First-principles data

Q: What does r2SCAN+D4 give for Zn3MgS3Te (P3m1)?
A: The V/N is 22.3 A^3/atom.

Task: estimate the DFT-PBEsol result for AlSnInSc (P-1).
Answer: density of states N(E) averaged over approximately EF ± 0.4 eV 0.458 states/eV per atom

Task: estimate the mBJ result for CaCdO2 (R-3m).
Answer: conduction-band effective mass 0.41 mₑ

Task: estimate the r2SCAN+rVV10 result for TaSrO3 (Imma).
Answer: E_f -3.19 eV per atom

Q: What does DFT-HSE06 give for ordered GeAs0.25P0.75 (I4mm) (at 9 GPa)?
A: The V/N is 16.8 A^3/atom.

Q: What does DFT-PBEsol give for FrRb2TaO4 (I-42m) (-1% biaxial strain in the (001) plane)?
A: The strain energy is 0.532 meV/atom and the mean biaxial stress (tension positive) is -0.349 GPa.

Q: What does optB88-vdW give for half-Heusler CoTiSb (-3% axial strain along [110] at fixed cross-section)?
A: The calculated bandgap energy is 0.94 eV.

Q: What does DFT-r2SCAN give for Tl3La3S3TeSe2 (Cm)?
A: The static dielectric constant ε0 is 21.2.

Q: What does DFT-PBEsol give for Ca2RbCl5 (Immm) (at 3 GPa) (remark: without LO-TO splitting)?
A: The highest phonon wavenumber at q = 0 (without LO–TO splitting) is 293 1/cm.

Task: estimate the DFT-HSE06 result for KSeO2F (P21/m) (+0.8% uniaxial strain along [100]).
Answer: V/N 19.5 A^3/atom

Q: What does DFT-r2SCAN give for PbGe2Br6 (C2/m)?
A: The conduction-band effective mass is 0.98 mₑ.

Task: estimate the r2SCAN+SOC result for La2SH4 (R-3m) (same cell size and shape as Ac2SH4).
Answer: calculated bandgap energy 2.41 eV

Task: estimate the AM05+U result for MgCd4S4Te (I-4m2) (remark: doubtful).
Answer: harmonic mean of the directional hole effective masses 0.570 mₑ

Task: estimate the DFT-r2SCAN result for ZrAl2PbO6 (P-3m1).
Answer: V/N 12.2 A^3/atom

Q: What does DFT-r2SCAN give for Hg4PbS3Se2 (C2/m)?
A: The E_f is -0.22 eV per atom.

Task: estimate the HSEsol result for B19 MoIr (Pmma).
Answer: V/N 14.2 A^3/atom
In the lab, it shows a volume of 14.64 Å³/atom (diffraction).